Calculated properties

NaBi2 (space group Fd-3m, No. 227); PET-OMat-S (machine-learned potential); bulk elastic modulus 32 GPa
Ga4Al4NP7 (space group Cm, No. 8), shear strain of +3.6% between the [001] and [010] directions; HSE06@PBE; calculated bandgap 0.95 eV
2H-BaCoO3 (space group P63/mmc), +1% biaxial strain in the (0001) plane; PET-OMat-S (machine-learned potential); atomic volume 13.9 Å³/atom; vs lab value: unstrained BaCoO3 (P-6m2): volume = 13.11 Å³/atom (diffraction)
HgZnSe2 (space group P3m1, No. 156); PBE+D3(BJ); atomic volume 26.0 Å³/atom
rock salt indium nitride (space group Fm-3m, No. 225); rSCAN; atomic volume 12.6 Å³/atom; vs lab value: InN (P63mc): volume = 15.39 Å³/atom (diffraction)
CdHgTe2 (space group Pmn21, No. 31); DFT (r2SCAN) (remark: without LO-TO splitting); ω_max(Γ) 146 1/cm
Ag2InGaS4 (space group I-4, No. 82); HSE06@PBE; calculated lowest direct bandgap 1.661 eV
Co2GeSi (space group P21), -0.5% uniaxial strain along [001]; DFT-PBE; atomic volume 11.6 Å³/atom
Cd3Ga2O5Cl2 (space group I4/mmm, No. 139); PBE+D3(BJ); crystal density 6.213 g/cm3; average nearest-neighbour interatomic distance 2.227 Å; unit cell dimension a 3.803 Å; cell length c 23.19 Å; average distance from the Cd site to its first coordination shell 2.666 Å
TiCo2Ag (space group P4/mmm, No. 123); DFT-PBEsol; ΔEf -0.05 eV/atom
CsNaBeF4 (space group P63, No. 173); MS2; calculated lowest direct bandgap 6.937 eV
In2Al3P4As (space group R3m); DFT (r2SCAN); hole effective mass mh* harmonically averaged over directions 0.289 m0
Ti3AlN4 (space group P3m1, No. 156); DFT (LDA); density of states N(E) averaged over approximately EF ± 0.2 eV 0.620 states/eV per atom
InGa2As3 (space group Imm2, No. 44), -0.5% (010) biaxial strain; MACE-MPA-0 (machine-learned potential); min. optical phonon freq. at Γ (imag. as negative) 59.54 1/cm
MgZnO2 (space group P4/mmm, No. 123), +1.5% (001) biaxial strain; PW91; calculated lowest direct bandgap 2.783 eV; vs lab value: MgZnO2 (alloy, P63mc): band gap = 4.5 eV (film)
NbWS4, sheet; DFT-PBEsol; work function φ 5.94 eV
Pb2TeSeO6 (space group Pm, No. 6), lattice fixed to that of Ba2TeSeO6; DFT (r2SCAN); calculated lowest direct bandgap 2.967 eV
InSbTe4 (space group Cmmm, No. 65); DFT (r2SCAN); atomic volume 35.8 Å³/atom
NbSbBr (space group R3m, No. 160); PBE+D3(BJ); density of states N(E) averaged over approximately EF ± 0.2 eV 0.621 states/eV per atom; mean Fermi speed 3.685 10⁵ m/s
K3Cl2I (space group P-6m2, No. 187), at a pressure of 8 GPa; SevenNet-l3i5+D3(BJ) (machine-learned potential); atomic volume 26.7 Å³/atom
InAlP2 (space group Pmn21, No. 31); DFT-PBEsol; atomic volume 22.7 Å³/atom
Ca4SeTe3 (space group P-4m2, No. 115); HSE06@PBE; calculated lowest direct bandgap 3.271 eV
Ca3ZnF8 (space group Cmmm); DFT-PBE (remark: doubtful: it includes the strain energy of another functional's geometry); ΔEf -3.56 eV/atom
PdPtCo2O4 (space group C2/m, No. 12), -1.5% (100) biaxial strain; DFT-PBEsol; atomic volume 9.9 Å³/atom